GGA-PBEsol run on ordered AlSb0.75As0.25 (#215) finished: calculated min. direct gap = 0.863 eV
GGA-PBE run on Ba2TiSnO6 (barium titanium tin oxide) (#38), +1% [001] uniaxial strain finished: calculated min. direct gap = 2.405 eV
PBEsol0 run on ordered MgTi0.5Hf0.5O3 (#146) finished: calculated min. direct gap = 6.323 eV
HSE06@PBE run on ordered Mg0.25Cd0.75S0.75Se0.25 (#6), cell parameters taken from MgZn3S3Se finished: calculated min. direct gap = 2.607 eV
GW (G₀W₀@PBE) run on cubic SrTiO3 (Pm-3m), at 3 GPa finished: calculated min. direct gap = 3.703 eV; vs measured: SrTiO3 (perovskite, Pm-3m) at ambient pressure: smallest direct gap = 3.75 eV (ellipsometry)
HSE03 run on SrPbTi2O6 (I4mm), -0.75% uniaxial strain along [001] finished: calculated min. direct gap = 3.231 eV
r²SCAN run on CaI2 (Pnnm), +1.6% uniaxial strain along [010], other dimensions held finished: calculated min. direct gap = 3.974 eV
HSEsol run on Ga3P2Sb (#119), cell parameters taken from Ga3As2Sb finished: calculated min. direct gap = 0.882 eV; vs measured: Ga3P2Sb (alloy, F-43m): band gap = 1.65 eV (film)